compound, symmetry, case, functional, remark, result, expt.
Al₃P₂As, P3m1, under biaxial strain of -0.8% in the (0001) plane, DFT-PBEsol, -, εs 10.8, -
In4Ga3BN8, Pm, -, DFT-PBE, -, theoretical minimum vertical band gap 0.311 eV, -
Tb₃Ni₁₃B₂, P6/mmm, -, DFT-PBE, -, ΔEf -0.43 eV per atom, -
Y₂GeO₅, C2/c, under biaxial strain of -1.2% in the (100) plane, PET-OMat-S (machine-learned potential), -, total energy per atom referenced to zero strain 1.619 meV atom⁻¹; mean biaxial stress (tension positive) -1.499 GPa, -
Ge₅C₃, P4̄3m, -, GFN1-xTB (tight binding), without LO-TO splitting, highest optical phonon frequency at Γ 513 cm^-1, -
ZrTi₃Si₈, C222, -, DFT-PBEsol, -, volume 14.5 Å3/atom, -
W₂SSe₃, P2/m, under biaxial strain of +1% in the (001) plane, HSE06@PBE, -, theoretical bandgap 1.22 eV, -
MgGa2PbO6, R-3, at 3 GPa, DFT-PBEsol, -, average electron effective mass 0.28 m_e, -
Hf₁₀MnSn₇, P3̄1m, -, DFT-PBE, -, net magnetic moment μ 0.00 Bohr magnetons per atom, -
AgScV₂O₆, P4/mmm, -, DFT-PBE, -, theoretical bandgap 0.00 eV, -
Co₅AuSn₂, Amm2, -, revTPSS, doubtful: it includes the strain energy of another functional's geometry, ΔEf 0.07 eV per atom, -
ZrRuN2, R-3m, -, PET-OMat-S (machine-learned potential), -, ΔEf -0.77 eV per atom, -
Ti₅MoAl₁₀, P4mm, -, PET-OMat-S (machine-learned potential), -, minimum optical phonon frequency ω_min at the Γ point (imaginary modes negative) 88.22 cm^-1, -
Cd₂ZnTe₃, Cm, uniaxial [001] strain of -0.5%, DFT-PBE, -, harmonic mean of the directional hole effective masses 0.168 m_e; total energy per atom referenced to zero strain 0.156 meV atom⁻¹; applied uniaxial stress (σ > 0 for tension) -0.216 GPa, -
TiNbVN₃, C2, -, revTPSS, -, density of states within about 0.4 eV of the Fermi energy 0.513 states/eV per atom; spin polarization near the Fermi level 12.72 %; largest local magnetic moment (spin contribution) 1.002 μ_B, -
ScB₇N₈, Amm2, -, rev-vdW-DF2, -, volume 9.1 Å3/atom, -
2H-AlN, -, -, DFT-PBEsol, without LO-TO splitting, highest optical phonon frequency at Γ 715 cm^-1, "AlN (F-43m): highest zone-centre phonon 646 cm⁻¹ (film, infrared spectroscopic ellipsometry)"
VNbCN, P-6m2, -, DFT-PBEsol, -, ρ 6.196 g/cm3; nearest-neighbor distance averaged over all atoms 2.034 angstrom; unit-cell edge length a 3.523 angstrom; c 4.236 angstrom; average nearest-neighbor distance at the 5-coordinate V site 2.068 angstrom, -
Ba₂SnTiO₆, P4/mmm, -, DFT-PBE, -, volume 13.9 Å3/atom, -
InB₅P₆, Amm2, -, vdW-DF-cx, doubtful: it includes the strain energy of another functional's geometry, ΔEf 0.32 eV per atom, -
Sn₇Ge, P4̄3m, under biaxial strain of -0.75% in the (110) plane, DFT-PBE, -, density of states within about 0.2 eV of the Fermi energy 0.089 states/eV per atom; total energy per atom referenced to zero strain 0.849 meV atom⁻¹; mean biaxial stress (tension positive) -0.554 GPa, -
V₄AlC₃ MAX phase, -, -, DFT-PBE, -, net magnetic moment μ 0.00 Bohr magnetons per atom, -
HfMoN₂, P6̄m2, -, WC, -, ΔEf -1.27 eV per atom, -
wurtzite InAs, P63mc, +1% biaxial strain in the (0001) plane, GFN1-xTB (tight binding), without LO-TO splitting, highest optical phonon frequency at Γ 229 cm^-1, "InAs (P63mc): highest zone-centre phonon 217.2 cm⁻¹ (nanostructure, 78 K, Raman scattering)"